{"formula": "ZrTiWN3", "sg": "P3m1", "xc": "PET-MAD-S 1.6 (machine-learned potential)", "remark": "doubtful: it relaxed to a cell whose proportions differ from the given one's by over 8%", "volume [Å³ per atom]": 10.6}
{"formula": "chalcopyrite AgInTe2", "xc": "MACE-MPA-0 (machine-learned potential)", "volume [Å³ per atom]": 35.1, "experiment": "volume 33.02 Å³/atom (diffraction)"}
{"formula": "Zn2SSe", "sg": "P3m1", "xc": "PBE+D3", "hole mass (harmonic mean over directions) [m_e]": 0.326}
{"formula": "Ga2TeSe", "case": "2D form, 2L, parallel, top-layer Te over bottom-layer Ga", "xc": "LDA+SOC", "remark": "doubtful", "ionization energy [eV]": 5.36}
{"formula": "Bi2Te2Se", "case": "2D form", "xc": "rSCAN", "remark": "doubtful: it includes the strain energy of another functional's geometry", "formation energy [eV per atom]": -0.33}
{"formula": "Cd3ZnS2TeSe", "sg": "Pm", "case": "SL with (m, n) = (2, 2)", "xc": "WC", "formation energy [eV per atom]": -0.53}
{"formula": "WSSe", "case": "2D form", "xc": "PBE+D3(BJ)", "formation energy [eV per atom]": -0.65}
{"formula": "NbMoSe4", "sg": "P-6m2", "xc": "PBE+D3(BJ)", "volume [Å³ per atom]": 20.4}
{"formula": "Bi2FeRuO6", "sg": "R3", "case": "SL with (m, n) = (1, 1)", "xc": "PBE+U", "magnetic moment [μB per atom]": 0.60}
{"formula": "ThAg2", "sg": "P6/mmm", "xc": "PET-OMat-S (machine-learned potential)", "bulk modulus [GPa]": 81}
{"formula": "CrFeCN", "sg": "P-6m2", "case": "SL with (m, n) = (3, 3)", "xc": "BLYP", "density of states within about 0.4 eV of the Fermi level [states/eV per atom]": 0.779, "spin polarisation near the Fermi level [%]": 5.28, "largest spin moment on one atom [μB]": 2.130}
{"formula": "ScInGa2O6", "sg": "R3", "case": "1 + 1 superlattice", "xc": "SevenNet-l3i5 (machine-learned potential)", "volume [Å³ per atom]": 11.3}
{"formula": "TaNbGa6", "sg": "Cmme", "case": "SL with (m, n) = (2, 2)", "xc": "PET-OMat-S (machine-learned potential)", "shear modulus (Hill average) [GPa]": 77.30, "Young's modulus (Hill average) [GPa]": 192.1}
{"formula": "CuPt-ordered Ga2AsSb", "sg": "R3m", "xc": "HSEsol", "calculated band gap [eV]": 0.00, "experiment": "GaAs0.5Sb0.5 (alloy, F-43m): band gap 0.81 eV"}
{"formula": "AlInGa2SbAs3", "sg": "R3m", "case": "SL with (m, n) = (1, 1)", "xc": "HSE06", "remark": "doubtful: the step to a band edge, which was taken from another method's bands, may not hold here", "calculated band gap [eV]": 0.00}
{"formula": "Cu2MnSnSe2S2", "sg": "P-421m", "case": "2 + 2 superlattice", "xc": "PET-OMat-S (machine-learned potential)", "formation energy [eV per atom]": -0.37}
{"formula": "WSTe", "case": "2D form, 2L, θ = 180°, S atop Te", "xc": "PBE+D3(BJ)", "remark": "doubtful", "electron affinity [eV]": 3.01}
{"formula": "BiAsSe2Te", "case": "2D form, 2L, parallel, top-layer Te over bottom-layer Se", "xc": "PBE+D3(BJ)", "binding energy of the two layers [J/m²]": 0.255}
{"formula": "NbSe2", "case": "2D form", "xc": "r2SCAN", "remark": "doubtful: it includes the strain energy of another functional's geometry", "formation energy [eV per atom]": -0.97}
{"formula": "ZnSnO2", "sg": "P4/nmm", "case": "SL with (m, n) = (2, 2)", "xc": "PBE+D3(BJ)", "electron effective mass [electron masses]": 0.38}
{"formula": "MoTe2", "case": "2D form, parallel bilayer, Te-on-Te stacking", "xc": "r2SCAN", "calculated smallest direct gap [eV]": 1.193}
{"formula": "CsKSn2P2", "sg": "P3m1", "case": "SL with (m, n) = (1, 1)", "xc": "LAK", "volume [Å³ per atom]": 32.9}
{"formula": "CsSnClI2", "sg": "Pmmm", "xc": "PBEsol", "formation energy [eV per atom]": -1.21}
{"formula": "BaAsP", "sg": "P6/mmm", "case": "SL with (m, n) = (2, 2)", "xc": "SevenNet-l3i5 (machine-learned potential)", "volume [Å³ per atom]": 27.6}